Calculated properties

Formula  Symmetry  experiment  Method  Debye temperature (Θ_D) [K]
hexagonal Pd2Si  -  Debye temperature = 337 K (calorimetric, low-temperature specific heat)  PBE0  325
A15 IrNb3  -  Debye temperature = 409 K (polycrystal, calorimetric, low-temperature specific heat)  HSE06+D3  437
monoclinic Cu2GeS3  -  Debye temperature = 254 K (300 K)  HSE06+D3  357
InCuTe2  I-42d  Debye temperature = 191 K (chalcopyrite, calorimetric, 0 K value, low-temperature specific heat)  r²SCAN0  209
Nb2CAs MAX phase  P6_3/mmc  Debye temperature = 520 K (211 MAX phase, calorimetric)  B3LYP  559
In2Au  Fm-3m  Debye temperature = 187 K (CaF2 type, calorimetric, extrapolated to 0 K)  PBE0  172
β-brass (ZnCu)  -  Debye temperature = 299 K  HSE06+D3  343
cyclohexasulfur (S)  -  S (Fddd): Debye temperature = 188 K (with the velocities taken at room temperature, from ultrasonic velocities, on a single crystal)  r²SCAN0  165
A15 GaV3  Pm-3n  Debye temperature = 310 K (A15, calorimetric)  DFT-HSE06  475
corundum-type V2O3  -  Debye temperature = 621.3 K (α-Al2O3 type (trigonal), single crystal, 273 K, from elastic constants, from Hill average moduli, ultrasonic pulse)  B3LYP  674
Magnéli phase V4O7  -  Debye temperature = 729 K  B3LYP  699
zinc-blende InP  F-43m  Debye temperature = 321 K  HSE06+D3  309